Calculated properties

compound; symmetry; method; remark; result; experiment
Mn2SnSe2S2; Cmmm; r2SCAN meta-GGA; -; "largest atomic magnetic moment 4.35 Bohr magnetons; saturation magnetisation μ_0M_s 0.00 T; lowest energy among non-FM spin configurations, referenced to FM -79 meV per magnetic atom"; -
IrPb2; I4/mmm, No. 139; GGA-PBE; -; "largest atomic magnetic moment 0.25 Bohr magnetons; saturation magnetisation μ_0M_s 0.04 T; absolute DOS spin polarization at EF 16 %; lowest energy among non-FM spin configurations, referenced to FM 3.1 meV per magnetic atom"; -
Ac2CuO4; I4/mmm; r2SCAN meta-GGA; -; "largest atomic magnetic moment 0.47 Bohr magnetons; saturation magnetisation μ_0M_s 0.00 T; lowest energy among non-FM spin configurations, referenced to FM -37 meV per magnetic atom"; -
Ca2CoFeO6; P21/c, No. 14; r2SCAN+U; -; "largest atomic magnetic moment 3.09 Bohr magnetons; saturation magnetisation μ_0M_s 0.77 T; absolute DOS spin polarization at EF 100 %; lowest energy among non-FM spin configurations, referenced to FM 17 meV per magnetic atom"; -
KPdMoF6; P4/nmm, No. 129; r2SCAN+U; -; "largest atomic magnetic moment 1.72 Bohr magnetons; saturation magnetisation μ_0M_s 0.00 T"; -
LiCuMnSe2; P21/m; r2SCAN meta-GGA; -; "largest atomic magnetic moment 4.10 Bohr magnetons; saturation magnetisation μ_0M_s 0.00 T; lowest energy among non-FM spin configurations, referenced to FM -186 meV per magnetic atom"; -
Y2Mn3P2O2; Cmcm, No. 63; r2SCAN+rVV10; -; "largest atomic magnetic moment 3.57 Bohr magnetons; saturation magnetisation μ_0M_s 0.01 T; absolute DOS spin polarization at EF 66 %"; -
K2LiCrF6; Fm-3m; r2SCAN+rVV10; -; "largest atomic magnetic moment 2.38 Bohr magnetons; saturation magnetisation μ_0M_s 0.00 T; lowest energy among non-FM spin configurations, referenced to FM -1 meV per magnetic atom"; -
Ac2CuTiO6; P21/c, No. 14; r2SCAN+U; -; "largest atomic magnetic moment 0.51 Bohr magnetons; saturation magnetisation μ_0M_s 0.00 T; lowest energy among non-FM spin configurations, referenced to FM -100 meV per magnetic atom"; -
ZnMnGa4Se8; P-4, No. 81; r2SCAN+rVV10; -; "largest atomic magnetic moment 4.25 Bohr magnetons; saturation magnetisation μ_0M_s 0.00 T; lowest energy among non-FM spin configurations, referenced to FM -8 meV per magnetic atom"; -
Ce2RuAl3; P63/mmc; r2SCAN meta-GGA; -; "largest atomic magnetic moment 0.83 Bohr magnetons; absolute DOS spin polarization at EF 69 %"; -
RbCoO2; I-42d; r2SCAN+U; -; "largest atomic magnetic moment 2.73 Bohr magnetons; saturation magnetisation μ_0M_s 0.00 T; lowest energy among non-FM spin configurations, referenced to FM -298.3 meV per magnetic atom"; -
Ag2VF8; P-1, No. 2; r2SCAN+U; the magnetic order is undecided; "largest atomic magnetic moment 0.33 Bohr magnetons; saturation magnetisation μ_0M_s 0.07 T; absolute DOS spin polarization at EF 99 %; lowest energy among non-FM spin configurations, referenced to FM 0.0 meV per magnetic atom"; -
Mn6Co6BP5; P21/m; r2SCAN meta-GGA; -; "largest atomic magnetic moment 3.26 Bohr magnetons; saturation magnetisation μ_0M_s 1.21 T; absolute DOS spin polarization at EF 50 %; lowest energy among non-FM spin configurations, referenced to FM 63 meV per magnetic atom"; -
NaV2O4; Pmc21; r2SCAN+U; -; "largest atomic magnetic moment 1.45 Bohr magnetons; saturation magnetisation μ_0M_s 0.49 T; lowest energy among non-FM spin configurations, referenced to FM 9 meV per magnetic atom"; -
Ag2V2F15; P-1, No. 2; r2SCAN+U; the magnetic order is undecided; "largest atomic magnetic moment 0.58 Bohr magnetons; saturation magnetisation μ_0M_s 0.04 T; lowest energy among non-FM spin configurations, referenced to FM 0.0 meV per magnetic atom"; -
NiFe2S6; Pnnm, No. 58; GGA-PBE; -; "largest atomic magnetic moment 0.69 Bohr magnetons; saturation magnetisation μ_0M_s 0.00 T; absolute DOS spin polarization at EF 0.0 %; lowest energy among non-FM spin configurations, referenced to FM -26 meV per magnetic atom"; -
NbCrB4; Cmmm, No. 65; r2SCAN meta-GGA; -; "largest atomic magnetic moment 1.22 Bohr magnetons; saturation magnetisation μ_0M_s 0.00 T; absolute DOS spin polarization at EF 0.0 %; lowest energy among non-FM spin configurations, referenced to FM -32 meV per magnetic atom"; -
YHfFe4; F-43m; r2SCAN meta-GGA; -; "largest atomic magnetic moment 2.53 Bohr magnetons; saturation magnetisation μ_0M_s 0.88 T; absolute DOS spin polarization at EF 0.0 %"; -
Ca3Fe2O5I2; I4/mmm; r2SCAN meta-GGA; -; "largest atomic magnetic moment 3.59 Bohr magnetons; saturation magnetisation μ_0M_s 0.00 T; lowest energy among non-FM spin configurations, referenced to FM -369 meV per magnetic atom"; -
CaMo2O4; I-4m2, No. 119; r2SCAN meta-GGA; -; "largest atomic magnetic moment 1.04 Bohr magnetons; saturation magnetisation μ_0M_s 0.00 T; lowest energy among non-FM spin configurations, referenced to FM -395 meV per magnetic atom"; -
BaMn2Bi2; I4/mmm, No. 139; r2SCAN meta-GGA; -; "largest atomic magnetic moment 4.28 Bohr magnetons; saturation magnetisation μ_0M_s 0.00 T; lowest energy among non-FM spin configurations, referenced to FM -255.9 meV per magnetic atom"; ordered moment = 3.83 μB (ThCr2Si2-type, single crystal, for Mn, 4 K, single-crystal neutron diffraction)
Pr2PdTiO6; P21/c; r2SCAN meta-GGA; 4f moments left out; "largest atomic magnetic moment 1.21 Bohr magnetons; saturation magnetisation μ_0M_s 0.00 T; lowest energy among non-FM spin configurations, referenced to FM -37 meV per magnetic atom"; -
YThFe4Ge4; P4/mmm, No. 123; r2SCAN meta-GGA; the magnetic order is undecided; "largest atomic magnetic moment 2.83 Bohr magnetons; saturation magnetisation μ_0M_s 0.00 T; absolute DOS spin polarization at EF 0.0 %; lowest energy among non-FM spin configurations, referenced to FM -1.3 meV per magnetic atom"; -
EuCrN3; Pm-3m, No. 221; GGA-PBE; -; "largest atomic magnetic moment 6.28 Bohr magnetons; saturation magnetisation μ_0M_s 1.28 T; absolute DOS spin polarization at EF 38 %; lowest energy among non-FM spin configurations, referenced to FM 19 meV per magnetic atom"; -
CeCo9Si4; I4/mcm, No. 140; GGA-PBEsol; the magnetic order is undecided; "largest atomic magnetic moment 0.54 Bohr magnetons; saturation magnetisation μ_0M_s 0.18 T; absolute DOS spin polarization at EF 24 %"; -
Zr2Os3Al; P63/mmc, No. 194; r2SCAN meta-GGA; -; "largest atomic magnetic moment 0.50 Bohr magnetons; saturation magnetisation μ_0M_s 0.18 T; absolute DOS spin polarization at EF 15 %; lowest energy among non-FM spin configurations, referenced to FM 2 meV per magnetic atom"; -
La9Co; P-3m1, No. 164; r2SCAN meta-GGA; -; "largest atomic magnetic moment 1.60 Bohr magnetons; saturation magnetisation μ_0M_s 0.05 T; absolute DOS spin polarization at EF 12 %"; -
CeMg8Ni; Immm, No. 71; r2SCAN meta-GGA; -; "largest atomic magnetic moment 0.85 Bohr magnetons; saturation magnetisation μ_0M_s 0.05 T; absolute DOS spin polarization at EF 29 %; lowest energy among non-FM spin configurations, referenced to FM 4 meV per magnetic atom"; -
CsFeO2; I-42d, No. 122; PBE+U; -; "largest atomic magnetic moment 3.56 Bohr magnetons; saturation magnetisation μ_0M_s 0.00 T; lowest energy among non-FM spin configurations, referenced to FM -393 meV per magnetic atom"; CsFeO2 (Pbca): ordered moment = 3.9 μB (for Fe, neutron powder diffraction)
Na3MnScO3F2; P3m1, No. 156; r2SCAN+U; -; "largest atomic magnetic moment 3.95 Bohr magnetons; saturation magnetisation μ_0M_s 0.00 T; lowest energy among non-FM spin configurations, referenced to FM -151 meV per magnetic atom"; -
Cs3CoFeO5; R3m, No. 160; r2SCAN+rVV10; -; "largest atomic magnetic moment 3.21 Bohr magnetons; saturation magnetisation μ_0M_s 0.00 T; lowest energy among non-FM spin configurations, referenced to FM -616 meV per magnetic atom"; -